DFT results

formula & symmetry & case & functional & result & experiment \\
\hline
WIr3O8 & #65 & As dopant on an O site (site 1 of 3), 1 of 16 replaced & DFT (PBE) & lattice constant a 6.745 Å; lattice constant b 6.539 Å; lattice constant c 6.419 Å; mean distance from the doped site to its 3 nearest neighbours 2.219 Å; change in volume per atom 5.359 % & - \\
ordered InAl0.5Ga0.5S3 & #146 & Pb dopant on an In site (site 1 of 2), 1 of 6 replaced & DFT (PBEsol) & lattice constant a 6.365 Å; lattice constant c 16.98 Å; mean distance from the doped site to its 6 nearest neighbours 2.766 Å; change in volume per atom 1.447 % & - \\
hexagonal LiO & - & - & DFT (PBE) & lattice constant a 3.159 Å; lattice constant c 7.698 Å & a = 3.164, c = 7.724 Å (diffraction) \\
Bi2TeSe & P3m1 & S substituting for Te (site 3 of 3), 1 in 9 & PBE+D3(BJ) & lattice constant a 4.301 Å; lattice constant c 22.96 Å; mean distance from the doped site to its 6 nearest neighbours 3.068 Å; change in volume per atom -1.208 % & - \\